- trigonal SnO2(0001) surface [P3221], thickness t = 12.8 Å: HSE06@PBE ionization energy 8.8 eV; vs experiment: SnO2 (rutile, P42/mnm): ionisation energy 8.5 eV
- brookite TiO2(010) surface [Pbca], thickness t = 4.6 Å: DFT-LDA ionization energy 8.4 eV; vs experiment: TiO2 (phase not stated): ionisation energy 7.3 eV
- orthorhombic K2S3(100) surface [Cmc21], thickness t = 14.7 Å: DFT (PBE) ionization energy 4.7 eV
- quartz-type GeO2(0001) surface, thickness t = 5.8 Å: DFT (PBEsol) ionization energy 8.2 eV
- beta-Ge3N4(0001) surface [P63/m], thickness t = 6.2 Å: HSE06@PBE ionization energy 7.0 eV
- monoclinic NaLiAl2O4(010) surface [C2/m], thickness t = 5.7 Å: DFT (PBE) ionization energy 5.5 eV
- orthorhombic GaAl2Sb3(010) surface [Imm2], thickness t = 13.0 Å: DFT-LDA ionization energy 4.8 eV
- monoclinic GaAl3As3Sb(010) surface [Cm], thickness t = 10.2 Å: DFT (PBEsol) ionization energy 5.1 eV
- anti-CdCl2-type Cs2O [R-3m], (11-20) surface, 4.1 Å film: r2SCAN meta-GGA ionization energy 1.9 eV
- Hf3SnS6Se2, isolated sheet: WC ionization energy 6.2 eV
- 3C-SiC [F-43m], (110) surface, 7.7 Å film, hydrogen-capped: DFT (PBEsol) ionization energy 5.1 eV
- orthorhombic SrZrO3(001) surface [Pnma], thickness t = 5.8 Å: DFT (PBEsol) ionization energy 5.4 eV
- corundum-type In2O3(0001) surface, thickness t = 7.2 Å: DFT (PBE) ionization energy 6.5 eV; vs experiment: In2O3 (Ia-3): ionisation energy 8.15 eV
- monoclinic NaOH(010) surface, thickness t = 6.7 Å: DFT (PBEsol) ionization energy 4.1 eV
- trigonal Mg3P2(11-20) surface [P-3m1], thickness t = 6.2 Å: DFT (PBE) ionization energy 4.6 eV
- orthorhombic Ta2O5(010) surface [Cmmm], thickness t = 12.9 Å: DFT (PBE) ionization energy 5.5 eV
- HfZrSeS3O2, sheet, under -2% of biaxial strain in its plane: r2SCAN meta-GGA (remark: doubtful) ionization energy 5.3 eV
- lautite (CuAsS), (100) face, thickness t = 5.7 Å: DFT (PBE) ionization energy 4.5 eV
- rhombohedral KBiS2(11-20) surface [R-3m], thickness t = 4.2 Å: HSE06@PBE ionization energy 5.1 eV
- P, Si(P) defect in a sheet, 1 out of 32: r2SCAN meta-GGA ionization energy 5.9 eV
- 14H-CdI2 [P3m1], sheet, 3 layers: PBEsol+D3(BJ) ionization energy 6.2 eV
- CsSrBr3 [Pnma], (100) surface, 4.2 Å film: HSE06@PBE ionization energy 7.0 eV
- orthorhombic perovskite SrHfO3(001) surface [Pnma], thickness t = 11.5 Å: DFT (PBE) ionization energy 5.7 eV
- trigonal Sc2InAl3N6(10-10) surface [P31m], thickness t = 4.9 Å: DFT-LDA ionization energy 4.6 eV
- In4Ga2Se3S3, isolated sheet: DFT (PBEsol) (remark: doubtful) ionization energy 6.1 eV
- tetragonal SrCaPBr(110) surface [P4/mmm], thickness t = 6.1 Å: HSE06 hybrid DFT ionization energy 3.9 eV
- beta-Si3N4(0001) surface, thickness t = 4.4 Å: DFT (PBEsol) ionization energy 5.9 eV
- tetragonal Pb2SSe(100) surface [P4/nmm], thickness t = 8.6 Å: WC ionization energy 4.4 eV
- LaTaO4 [I-4m2], (100) surface, 4.0 Å film: r2SCAN meta-GGA ionization energy 6.8 eV
- ZnTe, film with its surfaces parallel to the (10-10) planes, ≈7 Å thick, Te → Se substitution at the outermost Te sites: HSE06 hybrid DFT ionization energy 6.3 eV
- alpha-PbO2(100) surface, thickness t = 10.1 Å: DFT (PBE) ionization energy 7.8 eV
- clinopyroxene MgGeO3(001) surface [C2/c], thickness t = 7.7 Å: vdW-DF ionization energy 6.4 eV